Compound	Space group	System	Method	Remark	Result	lab value
Al₃PdZr₂	R-3m	-	HSE	-	electronic DOS in a window of about ±0.2 eV centered on the Fermi energy 0.591 states/eV per atom; GH 84.34 GPa; Young's modulus (Voigt–Reuss–Hill average) 209.2 GPa; elastic stiffness constant C11 247.9 GPa; elastic stiffness constant C12 60.58 GPa; elastic stiffness constant C13 82.99 GPa	-
InTa₃	Cmmm	-	HSE	-	calculated Eg 0.0 eV	-
Sr2Ni2GaGe	P4mm	-	GGA-PBEsol	-	bulk modulus B 37 GPa	-
ordered Cd₀.₅Mg₀.₅S₀.₅Te₀.₅	Pmm2	under biaxial strain of -1.5% in the (100) plane	r²SCAN	-	strain-induced change in total energy 3.096 meV per atom; mean in-plane stress σ∥ (positive = tensile) -1.141 GPa	-
ordered AlP₀.₇₅As₀.₂₅	Amm2	-	r²SCAN	-	volumetric mass density 2.711 g/cm^3; average nearest-neighbor distance 2.382 Å; lattice constant a 3.910 Å; b-axis length 7.818 Å; lattice constant c 11.05 Å; mean distance d_avg of the 4 nearest atoms from the Al site 2.394 Å	-
Sr4Zr3PbO12	Im-3m	-	HSE	-	cell volume per atom 14 Å³/atom	-
Ag₅In	P-62m	-	GGA-PBEsol	-	E_form -0.1 eV atom⁻¹	-
YZr₃	P4/mmm	-	GGA-PBEsol	doubtful	basal-plane ρe-ph at room temperature 79.69 μΩ-cm; c-axis electron-phonon resistivity at room temperature 76.50 μΩ-cm; λe-ph 1.294; electron mean free path λ (300 K) 1.479 nm	-
ordered Cd₀.₂₅Zn₀.₇₅O	Amm2	-	HSE	-	calculated Eg 1.9 eV	Cd0.25Zn0.75O (alloy, P63mc): band gap 2.46 eV (film, near-band-edge luminescence)
Cu₂SrZn	R-3m	-	GGA-PBEsol	-	cell volume per atom 20 Å³/atom	-
NbNi₂TiZn₂	P-3m1	+1% [1-100] uniaxial strain	r2SCAN+rVV10	-	cell volume per atom 13 Å³/atom	-
niobium	-	-	GGA-PBEsol	-	cell volume per atom 17 Å³/atom	volume 18.56 Å³/atom (diffraction)
Al₂CoFeMn₂	I4/mmm	-	WC	-	magnetic moment per atom 1.4 μB/atom	-
Ca₂O₆ScW	C2/m	-	GGA-PBEsol	-	cell volume per atom 12 Å³/atom	-
WTaRuNi	Pmmm	-	r²SCAN	-	cell volume per atom 14 Å³/atom	-
La2PdSi3	Pmm2	+2% biaxial strain in the (001) plane	r²SCAN	without LO-TO splitting	highest phonon wavenumber at q = 0 (without LO–TO splitting) 394 1/cm	-
As₄Co₂La₂NiPt	C222	-	HSE	doubtful	max. Γ phonon freq. (computed cell) 226.2 1/cm	-
CoMn₂Si	F-43m	lattice parameters set to Mn₂RuSi values	PBEsol+DMFT	doubtful: a control may not isolate what it is meant to, or may not be quite as described	maximum dynamically screened moment of a d shell in the paramagnetic state 3.029 μB; largest unscreened (instantaneous) d-shell local moment 3.301 μB	-
BiI₂O₂Y	P4mm	under biaxial strain of +3% in the (001) plane	rVV10	-	cell volume per atom 25 Å³/atom	-
ordered Mg₀.₂₅Zn₀.₇₅S₀.₂₅Se₀.₇₅	Cm	-	r²SCAN	without LO-TO splitting	highest phonon wavenumber at q = 0 (without LO–TO splitting) 341 1/cm	-
Ba₂FInO₃	P4/nmm	under biaxial strain of +1% in the (001) plane	r²SCAN	-	static dielectric constant κ 22	-
BaCdO₈S₂	R-3	-	r2SCAN+D4	-	electron band mass 0.60 m0	-
AgNaRb₂Se₄Ti	C222	at p = 4 GPa	r²SCAN	-	longest center-to-vertex distance in the Se coordination polyhedron 2.690 Å; volumetric change -14.02 %	-
As₂CsMg₄P	P4/mmm	under biaxial strain of -1% in the (100) plane	MACE-MPA-0 (machine-learned potential)	without LO-TO splitting	highest phonon wavenumber at q = 0 (without LO–TO splitting) 283 1/cm	-
CdGa2SnAs4	I-42m	-	r²SCAN	-	calculated direct band gap 0.219 eV	-
LiY2AuO2Te2	P-4m2	+1.6% uniaxial strain along [100]	GW (G₀W₀@HSE06)	-	calculated Eg 1.7 eV	-
Mg₂Pd₂Sc	P-3m1	-	r²SCAN	-	volumetric mass density 5.228 g/cm^3; average nearest-neighbor distance 2.731 Å; lattice constant a 4.515 Å; lattice constant c 5.514 Å; mean distance d_avg of the 11 nearest atoms from the Mg site 3.002 Å	-
Ca₂Se₃Sr	P-3m1	-	GGA-PBEsol	-	reciprocal of the direction-averaged inverse hole effective mass 0.382 m0; GH 32.38 GPa; Young's modulus (Voigt–Reuss–Hill average) 79.80 GPa; elastic stiffness constant C11 89.89 GPa; elastic stiffness constant C12 25.61 GPa	-
CdPd₃	Pm-3m	-	vdW-DF3-opt1	without LO-TO splitting	highest phonon wavenumber at q = 0 (without LO–TO splitting) 214 1/cm	-
CuIr₂W	I4/mmm	-	r²SCAN	-	electronic DOS in a window of about ±0.2 eV centered on the Fermi energy 0.400 states/eV per atom; mean Fermi speed 6.300 10⁵ m/s; polarization-averaged intraband plasma energy 5.726 eV; basal-plane Drude plasma energy ħω_p 5.027 eV; Drude plasma energy ħω_p along the c axis 6.915 eV; product of resistivity and electron mean free path, averaged over directions 10.46 10⁻¹⁶ Ω m²	-
cobalt monogermanide	Pnma	lattice parameters set to CoSi values	r²SCAN	-	calculated Eg 0.0 eV	unstrained CoGe (P213): band gap 0 eV (metallic, no gap)
ordered MgS₀.₂₅Se₀.₂₅Te₀.₅	R3m	-	PET-OMat-S (machine-learned potential)	-	GH 14.53 GPa; Young's modulus (Voigt–Reuss–Hill average) 38.81 GPa; elastic stiffness constant C11 61.09 GPa; elastic stiffness constant C12 28.94 GPa; elastic stiffness constant C13 25.02 GPa; elastic stiffness constant C33 74.14 GPa	-